HSEsol gives beta-uranium trioxide in P21 a formation energy of -3.2 eV/atom. Experimentally, it has a formation enthalpy of -1220 kJ/mol (β).

PET-OMATPES (a learned potential that was trained on r2SCAN), at its own relaxed structure and not DFT's gives diyttrium carbide electride in R-3m a formation energy of -0.4 eV/atom.

BLYP gives orthorhombic Cs2CrO4 (cesium chromate) in Pnma a formation energy of -2.2 eV/atom. Experiment gives it a formation enthalpy of -341.45 kcal/mol (298.15 K, solution calorimetry).

r2SCAN-L gives ZnTe in F-43m a formation energy of -0.5 eV/atom. When it is measured, the formation enthalpy is -117.6 kJ/mol.

vdW-DF-cx gives hexagonal Lu5Si3 in P63/mcm a formation energy of -0.7 eV/atom.

optB88-vdW predicts that antifluorite potassium selenide has a formation energy of -1.2 eV/atom. As measured, it has a formation enthalpy of -375 kJ/mol (cubic).

r2SCAN+D3 gives Ba2GdNbO6 in I4/m a formation energy of -3.4 eV/atom.

vdW-DF3-opt2 gives trirutile nickel tantalate a formation energy of -2.5 eV/atom.

DFT-PBEsol gives B2 HfCo in Pm-3m a formation energy of -0.4 eV/atom. When it is measured, the formation enthalpy is -85.6 kJ/mol (298 K, direct synthesis calorimetry).

optB86b-vdW gives wurtzite InN in P63mc a formation energy of 0.0 eV/atom. Measurements on InN (P63mc) find a formation enthalpy of -4.1 kcal/mol, or -0.0889 eV/atom (298.15 K).

PBE+D3 gives rock-salt gadolinium nitride a formation energy of -1.7 eV/atom. As measured, it has a formation enthalpy of -331 kJ/mol (rock salt).

r2SCANh predicts that alpha-alane (aluminum hydride) has a formation energy of -0.1 eV/atom. When AlH3 (R-3c) is measured, the formation enthalpy is -11 kJ/mol (298 K, polymeric solid).

BEEF-vdW predicts that tetragonal ordered In0.5Al0.5P in I-42d has a formation energy of -0.4 eV/atom.

revPBE+D3 predicts that Heusler Ni2HfAl in Fm-3m has a formation energy of -0.6 eV/atom. When it is measured, the formation enthalpy is -232.8 kJ/mol (high-temperature direct synthesis calorimetry).

r2SCAN+D3 gives CuFeS2 in I-42d (remark: D3 may have made this false) a formation energy of -0.5 eV/atom. As measured, it has a formation enthalpy of -190.4 kJ/mol (tetragonal, 298 K).

PET-OMat (a learned potential that was trained on PBE), at its own relaxed structure and not DFT's gives MnP-type PdGe in Pnma a formation energy of -0.4 eV/atom.

B3LYP predicts that L12 TaRh3 in Pm-3m has a formation energy of -0.8 eV/atom.

DFT-r2SCAN predicts that cubic perovskite TlMnCl3 in Pm-3m has a formation energy of -1.5 eV/atom.

r2SCANh gives orthorhombic perovskite thulium orthoferrite a formation energy of -3.0 eV/atom.

PBE0 gives CsTa3O6(SeO3)2 in P-3m1 a formation energy of -2.2 eV/atom.

B3LYP predicts that CuH in P63mc has a formation energy of 0.1 eV/atom. In experiments on it, the formation enthalpy is 5.1 kcal/mol (298 K).

BLYP predicts that hexagonal Ti5Ge3 in P63/mcm has a formation energy of -0.5 eV/atom. In experiments on it, the formation enthalpy is -558.4 kJ/mol, or -0.7234 eV/atom (powder, 298 K, Knudsen effusion mass spectrometry).

vdW-DF-cx predicts that orthorhombic InBr (indium(I) bromide) in Cmcm has a formation energy of -0.7 eV/atom. In the lab, it shows a formation enthalpy of -173.8 kJ/mol, or -0.9007 eV/atom (298 K).

r2SCAN+D4 gives cubic ZrIr in Pm-3m a formation energy of -0.8 eV/atom.

DFT-HSE06 predicts that rock-salt EuTe in Fm-3m has a formation energy of -1.9 eV/atom. Experiment gives it a formation enthalpy of -389.9 kJ/mol.

rev-vdW-DF2 predicts that HfMo2 in Fd-3m has a formation energy of -0.2 eV/atom. Experiment gives HfMo2 (Fd-3m) a formation enthalpy of -19.2 kJ/mol, or -0.06633 eV/atom (powder, high-temperature direct synthesis calorimetry).

BEEF-vdW predicts that kagome Fe3Sn2 in R-3m has a formation energy of 0.0 eV/atom.

revPBE gives beta-gallium oxide in C2/m a formation energy of -1.7 eV/atom. Experimentally, it has a formation enthalpy of -260.3 kcal/mol (β, 298 K).

HSEsol gives α-germanium selenide a formation energy of -0.2 eV/atom. Measurements on it find a formation enthalpy of -50.3 kJ/mol (298.15 K).

rVV10 predicts that orthorhombic zinc germanium nitride has a formation energy of -0.2 eV/atom.

B3LYP predicts that CdI2-type tin diselenide (remark: it relaxed far from the starting structure) has a formation energy of -0.3 eV/atom. When SnSe2 (P-3m1) is measured, the formation enthalpy is -125 kJ/mol (298 K).

DFT (LDA) predicts that MgCu2-type cerium dialuminide has a formation energy of -0.4 eV/atom. In the lab, CeAl2 (Fd-3m) shows a formation enthalpy of -150 kJ/mol (give or take 0.021, at 300 K, by direct isoperibol calorimetry).